DFT results

crystal & space group & system & functional & remark & result & observed \\
\hline
InSiS$_{3}$ & P$\bar{3}$1m & [1$\bar{1}$00] axis strained uniaxially by +2% & r2SCAN+D3(BJ) & - & theoretical minimum direct energy gap 2.324 eV & - \\
Ge$_{4}$Zn$_{2}$O$_{4}$Br$_{3}$Cl & P1 & - & evGW0@r2SCAN & - & theoretical minimum direct energy gap 3.811 eV & - \\
anti-K2NiF4-type Bi$_{2}$Ca$_{4}$O & - & under biaxial strain of +4.5% in the (100) plane, other dimensions fixed & DFT-PBEsol & - & electron band mass 0.22 m_e & - \\
Mo$_{4}$Ti$_{3}$ & I4/mmm & - & r2SCAN-L & - & density of states within about 0.2 eV of the Fermi energy 1.421 states/eV per atom & - \\
C26H28N4O2 & P21/c & - & ωB97X & - & theoretical minimum direct energy gap 6.925 eV & - \\
C$_{5}$FeO$_{5}$ & C2/c & 1.5 GPa & DFT (LDA) & - & theoretical VBM–CBM gap 3.48 eV & - \\
Ge$_{2}$Bi$_{2}$Te$_{5}$ & P1 & P1 site ordering, fraction of unlike pairs = 61% & DFT (LDA) & - & electron band mass 0.13 m_e & - \\
ZnSnGe$_{2}$O$_{6}$ & R3 & - & r2SCAN+rVV10 & - & a-axis lattice constant 4.994 Å; c-axis lattice parameter 18.94 Å; volumetric mass density 5.180 g/cm3; mean NN distance 1.921 Å & - \\
NiAs-type TiS & - & 3 GPa & PET-OMAD-S (machine-learned potential) & - & average volume per atom 14.0 Å³ per atom & TiS (P63/mmc) at ambient pressure: volume = 15.18 Å³/atom (diffraction) \\
Ti$_{3}$Si & Fm$\bar{3}$m & - & RPA@PBEsol & doubtful: it includes the strain energy of another functional's geometry & formation energy -0.25 eV/atom & - \\
GaAl$_{4}$Zn$_{3}$ & R$\bar{3}$m & [1$\bar{1}$00], [11$\bar{2}$0] shear strain component = +3.6% & DFT-r2SCAN & - & mean NN distance 2.734 Å; minimum first-shell distance around Zn 2.734 Å; maximum distance from Zn to its first-shell neighbors 2.904 Å & - \\
SiBi4Se7 & P-3m1 & -4.5% biaxial strain in the (0001) plane & r2SCAN+rVV10 & - & average volume per atom 26.2 Å³ per atom & - \\
NbSi$_{7}$C$_{8}$ & P3m1 & - & PET-OMat-S (machine-learned potential) & without LO-TO splitting & highest-frequency Γ mode without LO–TO splitting 888 cm-1 & - \\
Pt$_{6}$Ti$_{2}$B & Fm$\bar{3}$m & - & DFT-r2SCAN & - & formation energy -0.64 eV/atom & - \\
ZnAs$_{2}$Te & R3m & under biaxial strain of +1% in the (0001) plane, other dimensions fixed & v2-sregTM & doubtful & electron band mass 0.16 m_e & - \\
Pd2CuSn & P4/mmm & at 6 GPa & vdW-DF3-opt1 & - & density of states within about 0.2 eV of the Fermi energy 0.377 states/eV per atom; average band velocity magnitude at E$_{F}$ 7.142 10⁵ m/s & - \\
Zn$_{2}$PtPd$_{3}$Ca$_{4}$ & C2 & - & DFT-PBEsol & - & formation energy -0.71 eV/atom & - \\
Ag$_{3}$Ta$_{5}$ & Cmm2 & - & DFT-r2SCAN & - & density of states within about 0.2 eV of the Fermi energy 0.839 states/eV per atom & - \\
C$_{3}$H$_{5}$I$_{5}$NNb & Pna2$_{1}$ & - & r2SCAN+rVV10 & - & formation energy -0.40 eV/atom & - \\
VS2 & R3m & - & rev-vdW-DF2 & - & density of states within about 0.2 eV of the Fermi energy 0.834 states/eV per atom & - \\
WHfSe$_{4}$ & P2/m & - & DFT (LDA) & - & density of states within about 0.2 eV of the Fermi energy 0.537 states/eV per atom & - \\
PdCoIr$_{2}$Si$_{2}$ & P3m1 & -2% equibiaxial strain in (0001) & DFT-r2SCAN & - & density of states within about 0.4 eV of the Fermi energy 0.500 states/eV per atom; spin polarisation in the vicinity of the Fermi level -28.50 %; maximum local spin moment 1.689 μB; strain energy 12.11 meV per atom; mean in-plane stress (negative in compression) -7.092 GPa & - \\
BiOI & - & sheet, +1.5% biaxial strain in its plane & DFT (LDA) & - & conduction band minimum below the vacuum level 5.12 eV & - \\
CrZr$_{8}$ & I4/mmm & - & DFT-PBEsol & - & formation energy 0.12 eV/atom & - \\